First-principles data

HSE06 hybrid DFT run on Bi2 Li1 Na2 Sc1 (space group P-4m2) finished: computed lowest direct bandgap = 2.13 eV, bandgap calculated with spin–orbit coupling (SOC) = 1.12 eV
r²SCAN+U run on H1 O5 V4 (space group P2/c) finished: magnetic moment = 0.0 μB/atom
GGA-PBE run on Co1 In3 (space group P42/mnm) finished: D_calc = 7.89 g/cc, energy relative to competing phases = -20 meV per atom, cohesive energy (E_coh) = 3.01 eV per atom, DOS(E_F) = 0.28 per eV per atom
r2SCAN meta-GGA run on Dy2O3 (space group R-3c) finished: D_calc = 8.54 g/cc; vs measured: Dy2O3 (Ia-3): density = 8300 kg/m³
GGA-PBE run on NaCl-type thorium monosulfide finished: formation energy = -1.9 eV per atom; vs measured: formation enthalpy = -395.4 kJ/mol, or -2.049 eV/atom (298.15 K)
r2SCAN meta-GGA run on sodium aurate (NaAuO2) (space group C2/c) finished: formation energy = -0.8 eV per atom
r²SCAN+rVV10 run on H1 K1 Mn1 O1 (space group Pca21) finished: formation energy = -1.1 eV per atom
r²SCAN+U run on VCl3 (space group Fddd) finished: atomic volume = 24 A^3/atom; vs measured: VCl3 (R-3): volume = 22.62 Å³/atom (diffraction)